alpha-HgI2 by r²SCAN+rVV10 => calculated minimum direct band gap 1.46 eV [measured: band gap 2.13 eV]
Na3Y2SbO4 (P-3m1, no. 164) by DFT-r2SCAN => mean atomic volume 16 Å³/atom
Li2Zn2Ga3P5 (I-4m2, no. 119) by r²SCAN, static, by perturbation theory => static powder d_eff 56.67 pm/V, max. static d_eff (all polarizations parallel) 77.43 pm/V
Pd6SiTe2 (P-62m, no. 189) by DFT-PBE => density ρ 9.70 g/cc, energy above the convex hull of competing phases 25 meV per atom, cohesive energy E_c 3.94 eV per atom, total DOS at the Fermi energy 0.32 per eV per atom
NiP8 (C2/m, no. 12) by r²SCAN+rVV10 => E_form -0.1 eV per atom
PtInAl (F-43m, no. 216) by DFT-r2SCAN => E_form -0.7 eV per atom
Ge5Te2 (P-4m2, no. 115) by DFT-HSE06 => calculated band gap 0.0 eV
BaTe2O5 (P212121, no. 19) by DFT-r2SCAN => E_form -1.7 eV per atom
YbNiPH (P4/nmm, no. 129) by DFT-PBEsol => line resistivity at 8 nm linewidth and 300 K (square cross-section) 26.7 micro-ohm cm
BaCaH4 (Pmc21, no. 26) by DFT-r2SCAN => density ρ 3.35 g/cc, energy above the convex hull of competing phases 38 meV per atom, cohesive energy E_c 2.86 eV per atom
TlSbS2 (Cm, no. 8) by DFT-HSE06 => calculated band gap 0.7 eV [measured: TlSbS2 (P-1): band gap 1.54 eV (300 K, indirect, electroabsorption)]
CdGa2I8 (P-3, no. 147) by rev-vdW-DF2 => mean atomic volume 43 Å³/atom
MoO3-II (P21/m) by r²SCAN, of the electrons alone, at long wavelengths => refractive index 2.191, birefringence Δn 0.394 [measured: MoO3 (Pnma): refractive index 2.3]
SrPb3GeSe5 (Cm) by r²SCAN+rVV10 => effective hole mass m_h* along the direction of largest mass 2.38 mₑ, energy separation between the highest and second-highest valence bands at the VBM k-point 0.56 eV, closest approach in energy of the next band to the lowest conduction band in the vicinity of the CBM 0.67 eV, smallest energy separation to the next band among states near the valence band maximum 0.34 eV, maximum electron or hole effective mass over all directions 2.38 mₑ
CsAgZnTe2 (Cmme) by r²SCAN+rVV10 => magnetic moment 0.0 Bohr magnetons per atom
B2 SnTe by DFT-r2SCAN => magnetic moment 0.0 Bohr magnetons per atom
beta-HfNBr by DFT-r2SCAN => DOS effective mass of electrons m_de 3.03 mₑ, electron effective mass in the lightest direction 0.60 mₑ, electron effective mass in the heaviest direction 33 mₑ, energy separation to the next conduction band at the CBM 1.28 eV, valence-band DOS effective mass 1.36 mₑ, m_h* along the lightest direction 0.56 mₑ
Ba2SrWO6 (P21/c, no. 14) by DFT-HSE06 => calculated band gap 4.4 eV
Bi4PdSe6 (R-3m, no. 166) by rev-vdW-DF2 => density ρ 7.94 g/cc, energy above the convex hull of competing phases 64 meV per atom, total DOS at the Fermi energy 0.02 per eV per atom
Pd2Ag5Cd (I4/mmm, no. 139) by DFT-PBE => mean atomic volume 17 Å³/atom
PuPt4Ge12 (Im-3, no. 204) by DFT-PBEsol => E_form -0.3 eV per atom
SbAsO3 (P21, no. 4) by r²SCAN, of the electrons alone => birefringence Δn 0.188, refractive index 2.057
Bi(NH2)S (Immm) by optB86b-vdW => calculated band gap 1.0 eV
Ca5Zn3Ga3 (Amm2, no. 38) by r²SCAN+rVV10 => density ρ 3.78 g/cc, cohesive energy E_c 2.70 eV per atom, total DOS at the Fermi energy 0.549 per eV per atom
Zr4CuSi (I422, no. 97) by DFT-PBEsol => logarithmic average phonon frequency ω_log 15.0 meV, intrinsic London penetration depth 79 nm, clean-limit coherence length 119 nm, superconducting gap variation over the Fermi surface 37 %, λ_ep⟨(ħω)²⟩ 186 meV²
YHSe (P-6m2, no. 187) by DFT-r2SCAN => E_form -1.7 eV per atom
Na2TiWO6 (P31c) by DFT-HSE06 => E_form -2.4 eV per atom
CuGa2Te3I (Cm, no. 8) by r²SCAN+rVV10 => E_form -0.4 eV per atom
SrIn4 (I4/m, no. 87), wavelength: 633, thickness: 10 by DFT-PBEsol => smallest eigenvalue of the plasma frequency tensor 5.82 eV, reflectance at 633 nm 74 %, plasmonic figure of merit −ε′/ε″ at 633 nm 0.71, L* 90, red–green coordinate a* 0.00, b* color value (+ yellow, − blue) -2
wurtzite BP by PBE0 => calculated band gap 2.4 eV [measured: BP (F-43m): band gap 2.0 eV (300 K)]
Ti3Mo2Zn (P-3m1, no. 164) by DFT-r2SCAN => phonon-limited resistivity at 300 K along the most conductive direction (r2SCAN) 45.84 micro-ohm cm, resistivity anisotropy ρ_max/ρ_min (r2SCAN) 1.14, ρ_ph(77 K) from Ziman's formula with r2SCAN 6.39 micro-ohm cm, temperature coefficient of resistivity (TCR) due to electron-phonon scattering at 300 K, calculated with r2SCAN 0.37 % per K, electron transport lifetime τ_tr at 300 K (Drude model, r2SCAN) 7.7 fs, r2SCAN plasma frequency 3.66 eV
LuOAt (Pmmn, no. 59) by r²SCAN, of the electrons alone => birefringence Δn 0.289, refractive index 2.111